Computed values

Task: estimate the r²SCAN+rVV10 result for wurtzite-type Al0.75Sc0.25N with boron substituted on 12.5% of the cation sites (relaxed lattice parameters and positions (zero stress), one Al30Sc12B6N48 SQS, no configurational averaging) (remark: not checked against measurements).
Answer: lattice constant a 3.199 Å and c 4.857 Å

Experiment gives LaPt (Cmcm) a = 3.974, b = 11.037, c = 4.558 Å (on the paper's own axes).
Q: What does PBEsol give for orthorhombic LaPt (space group Cmcm) (b > c > a)?
A: The a is 3.942 Å, the lattice parameter b is 10.990 Å and the lattice constant c is 4.497 Å.

Experimentally, Pt2Si3 (P63/mmc) has a = 3.841, c = 11.924 Å (film, X-ray diffraction).
Q: What does r²SCAN give for hexagonal Pt2Si3 (space group P6_3/mmc)?
A: The a is 3.909 Å and the lattice constant c is 12.022 Å.

Q: What does r²SCAN give for polar orthorhombic (Pca21) HfO2 with Ti on 6.25% of the cation sites ((001) epitaxial film, -1% biaxial strain, alloy modeled by one Hf30Ti2O64 SQS) (remark: not checked against measurements)?
A: The lattice constant a is 5.190 Å, the lattice constant b is 4.961 Å and the c is 5.075 Å.

Q: What does PBEsol give for wurtzite AlN with B on 16.7% of the cation sites and Y on 16.7% of the cation sites (stress-free, one quasi-random Al32B8Y8N48 cell) (remark: not checked against measurements)?
A: The lattice constant a is 3.223 Å and the c is 4.863 Å.

As measured, LaIn3 (Pm-3m) has a = 4.732 Å.
Q: What does r²SCAN give for cubic LaIn3 (space group Pm-3m)?
A: The a is 4.769 Å.

Q: What does PBEsol give for layered hexagonal (held flat) AlN with Zn on 18.8% of the cation sites and compensating vacancies on 6.25% of the N sites (stress-free, one quasi-random Al39Zn9N45 cell) (remark: not checked against measurements)?
A: The lattice constant a is 3.341 Å and the c is 4.192 Å.

Q: What does LDA give for wurtzite Zn0.67Mg0.33O with Sc on 4.17% of the cation sites and compensating vacancies on 2.08% of the cation sites (stress-free, one quasi-random Zn29Mg16Sc2O48 cell) (remark: not checked against measurements)?
A: The lattice constant a is 3.235 Å and the c is 5.033 Å.